formula; symmetry; measured; method; volume [Å³/atom]
KAgThCl6; P-3, no. 147; -; r²SCAN+rVV10; 24.5
LaPt3Be2; P6/mmm, no. 191; -; r2SCAN; 15.6
TiSe3; P21/m; -; vdW-DF-cx; 22.5
PaAl4; P4/mmm, no. 123; -; r2SCAN; 19.5
La2Sb3Te; P-4m2, no. 115; -; r²SCAN+rVV10; 31.0
Hg7In2Te10; P-4m2; -; PBE; 37.8
CaGaSiH; P3m1, no. 156; volume = 17.26 Å³/atom (diffraction); r²SCAN+rVV10; 16.8
Li2RhPb; F-43m, no. 216; -; r²SCAN+rVV10; 15.9
LaRhGe; P213, no. 198; -; r2SCAN; 22.7
fluorite-type magnesium difluoride; -; MgF2 (P42/mnm): volume = 10.73 Å³/atom (diffraction); r2SCAN; 9.9
Ca(OH)2 (calcium dihydroxide); Pnma, no. 62; Ca(OH)2 (P-3m1): volume = 10.84 Å³/atom (83 K, diffraction); r2SCAN; 9.9
1T'-TaTe2; C2/m; volume = 26.32 Å³/atom (diffraction); r²SCAN+rVV10; 26.7